Computed values

Q: What does optB86b-vdW give for Ti$_{5}$NbC$_{2}$N$_{4}$ in Amm2, #38?
A: The D(E) averaged from about 0.4 eV below to about 0.4 eV above E$_{F}$ is 0.475 states/eV per atom.

Q: What does PBEsol give for Ba2Y2Ag2S2Te3Se in Cm?
A: The electron band mass is 0.49 m₀.

Q: What does r2SCAN give for Mg$_{2}$HgZnS$_{4}$ in P3m1, #156?
A: The lowest optical phonon frequency at Γ (imaginary shown as negative) is 28.55 cm-1, the orientation-averaged phonon thermal conductivity at 300 K is 3.687 W m⁻¹ K⁻¹, the in-plane (⊥ c) lattice thermal conductivity at 300 K is 4.965 W m⁻¹ K⁻¹ and the isotopically pure lattice thermal conductivity κ$_{pure}$ at 300 K, averaged over x, y and z is 3.790 W m⁻¹ K⁻¹.

Q: What does r2SCAN give for fluorite-type strontium chloride?
A: The V/N is 28.5 Å³/atom.
Measurements on it find a volume of 28.30 Å³/atom (diffraction).